First-principles data

Compound; Symmetry; Functional; Volume [Å3/atom]; experiment
Ca₃AlAs₃; Pnma, orthorhombic; r2SCANh; 24.5; -
Pb2Cu4CdZnS8; P-42m; DFT-r2SCAN; 21.4; -
6H-Ba₃InIr₂O₉; -; DFT-r2SCAN; 14.1; -
Zr₅Ge₃C; P6₃/mcm, hexagonal; DFT-r2SCAN; 17.8; -
HfRuGa; P6̄2m, hexagonal; DFT-r2SCAN; 16.1; -
HfFeAl; Amm2, orthorhombic; DFT-r2SCAN; 15.6; -
Ta₇Nb₈IrC₁₆; P1̄, triclinic; DFT-r2SCAN; 11.2; -
pyrite-type PdAs₂; -; DFT-r2SCAN; 18.3; volume = 17.81 Å³/atom (diffraction)